First-principles data

- Cd3SeTe2 (space group P3m1): r²SCAN calculated widest gap near the Fermi level 0.811 eV, calculated gap between filled and empty levels 0.811 eV
- wurtzite AlN (space group P63mc): mBJ calculated widest gap near the Fermi level 5.400 eV, calculated gap between filled and empty levels 5.400 eV; vs lab value: band gap 6.2 eV (wurtzite, 298 K)
- CoSSb (space group No. 198), neutral S-on-Co antisite, cell size N_atoms = 24: B3LYP calculated widest gap near the Fermi level 0.574 eV, calculated gap between filled and empty levels 0.000 eV, net spin moment of the cell 1 μB, largest spin moment on one atom 0.413 μB; vs lab value: undoped CoSSb (phase not stated): band gap 0.69 eV (from high-temperature resistivity, resistivity Arrhenius fit)
- Al₃H₆NaO₁₄Se₂ (space group No. 166), neutral O-site vacancy (2-fold site), cell size N_atoms = 26: HSE06@PBE calculated widest gap near the Fermi level 5.179 eV, calculated gap between filled and empty levels 5.179 eV
- chalcopyrite AlCuS₂: DFT-LDA calculated widest gap near the Fermi level 1.812 eV, calculated gap between filled and empty levels 1.812 eV; vs lab value: band gap 3.49 eV (chalcopyrite)
- Al2PAs (space group Cm), Ge substituting for As (site 2 of 2), 1 in 12: r²SCAN calculated widest gap near the Fermi level 1.387 eV, calculated gap between filled and empty levels 0.000 eV
- GaN₄ScY₂ (space group No. 166): GGA-PBEsol calculated widest gap near the Fermi level 0.499 eV, calculated gap between filled and empty levels 0.499 eV
- monoclinic HfO2 (space group P21/c), neutral O vacancy (3-fold site), 24-atom cell: HSE calculated widest gap near the Fermi level 3.402 eV, calculated gap between filled and empty levels 1.975 eV; vs lab value: undoped HfO2 (monoclinic, P21/c): band gap 5.7 eV
- AsLiN₄NaP (space group No. 82), neutral Li-site vacancy, cell size N_atoms = 32: AM05 (remark: doubtful: the moment doesn't fit the electron count, so bands are partly filled on this k-mesh) calculated widest gap near the Fermi level 3.927 eV, calculated gap between filled and empty levels 0.000 eV
- CdO₃Zn₂ (space group No. 156): HSE calculated widest gap near the Fermi level 1.509 eV, calculated gap between filled and empty levels 1.509 eV
- InGa3Se2S2 (space group P3m1), neutral Se vacancy (site 2 of 2), 32-atom cell: PBE+D3(BJ) calculated widest gap near the Fermi level 0.413 eV, calculated gap between filled and empty levels 0.413 eV
- GeSi₂Sn (space group No. 156), neutral Si-on-Sn antisite, cell size N_atoms = 36: PBE0 calculated widest gap near the Fermi level 1.283 eV, calculated gap between filled and empty levels 1.283 eV
- Ge₃Si₅ (space group No. 6), B on the Si site (site 4 of 5), 1-in-20 replacement: GGA-PBEsol calculated widest gap near the Fermi level 0.242 eV, calculated gap between filled and empty levels 0.000 eV
- GaP, neutral P-site vacancy, cell size N_atoms = 32: PBE+D3(BJ) calculated widest gap near the Fermi level 0.936 eV, calculated gap between filled and empty levels 0.000 eV; vs lab value: undoped GaP (zincblende, F-43m): band gap 2.25 eV (indirect)
- Ge3Si3N8 (space group Pm): HSE06@PBE calculated widest gap near the Fermi level 4.885 eV, calculated gap between filled and empty levels 4.885 eV
- Hf₂O₈TiZr (space group No. 82), neutral Ti-site vacancy, cell size N_atoms = 48: HSE calculated widest gap near the Fermi level 2.158 eV, calculated gap between filled and empty levels 2.012 eV, net spin moment of the cell 4 μB, largest spin moment on one atom 0.785 μB
- thortveitite-type As₂Mg₂O₇ (space group No. 12), Bi on the As site, 1-in-6 replacement: HSE06+D3(BJ)-ATM calculated widest gap near the Fermi level 3.606 eV, calculated gap between filled and empty levels 3.606 eV
- W3MoS4Se4 (space group Pm), neutral Se-on-W antisite (site 1 of 3), 24-atom cell: r2SCANh (remark: doubtful) calculated widest gap near the Fermi level 0.490 eV
- Sn2S3Te (space group R-3m): r²SCAN calculated widest gap near the Fermi level 0.208 eV, calculated gap between filled and empty levels 0.208 eV
- Al₃GaN₄ (space group No. 6), neutral O in an interstitial position, cell size N_atoms = 32: HSE06@PBE calculated widest gap near the Fermi level 4.787 eV, calculated gap between filled and empty levels 4.787 eV; vs lab value: Al0.75Ga0.25N (alloy, wurtzite, P63mc): band gap 5.25 eV (film, 300 K, deep-UV photoluminescence)
- AsGaInP (space group No. 160), neutral Ga-on-In antisite, cell size N_atoms = 28: mBJ calculated widest gap near the Fermi level 1.123 eV, calculated gap between filled and empty levels 1.123 eV
- Sn3GeSi2N8 (space group Pm), neutral N vacancy (site 3 of 8), 28-atom cell: GGA-PBE (remark: doubtful: the moment doesn't fit the electron count, so bands are partly filled on this k-mesh) calculated widest gap near the Fermi level 0.851 eV, calculated gap between filled and empty levels 0.000 eV
- CdI₂, isolated sheet: BLYP+D3(BJ) calculated widest gap near the Fermi level 2.466 eV, calculated gap between filled and empty levels 2.466 eV
- AsIn₃P₂ (space group No. 156), neutral In-site vacancy (next to 1 As and 3 P), cell size N_atoms = 24: r²SCAN calculated widest gap near the Fermi level 0.754 eV, calculated gap between filled and empty levels 0.000 eV
- GaIn₃S₄ (space group No. 156), Al on the In site (site 3 of 3), 1-in-12 replacement: HSE06@PBE calculated widest gap near the Fermi level 1.700 eV, calculated gap between filled and empty levels 1.700 eV
- rhombohedral GeSe (space group No. 160), neutral Se-site vacancy, cell size N_atoms = 32: rev-vdW-DF2 calculated widest gap near the Fermi level 0.503 eV, calculated gap between filled and empty levels 0.503 eV; vs lab value: undoped GeSe (Pnma): band gap 1.0 eV (single crystal, optical absorption)
- CdO₆Sn₂Zn (space group No. 146): RPBE+U calculated widest gap near the Fermi level 1.505 eV, calculated gap between filled and empty levels 1.505 eV
- Cd₂Se₃Zn (space group No. 156), Mg on the Zn site (site 2 of 2), 1-in-6 replacement: GGA-PBEsol calculated widest gap near the Fermi level 0.664 eV, calculated gap between filled and empty levels 0.664 eV; vs lab value: undoped Cd2Se3Zn (alloy, P63mc): band gap 1.99 eV (295 K, photoluminescence)
- KLi4NbO5 (space group P-1), neutral O vacancy (site 4 of 5), 44-atom cell: HSE (remark: doubtful) calculated widest gap near the Fermi level 2.740 eV
- AlGaN₂ (space group No. 26): PBE+D3(BJ) calculated widest gap near the Fermi level 3.028 eV, calculated gap between filled and empty levels 3.028 eV
- Bi₂FeLaO₆ (space group No. 146), Pb on the Bi site (6-fold site), 1-in-8 replacement: PBE0 (remark: doubtful) calculated widest gap near the Fermi level 1.885 eV
- HfS₄Sn (space group No. 164): B3LYP calculated widest gap near the Fermi level 2.326 eV, calculated gap between filled and empty levels 2.326 eV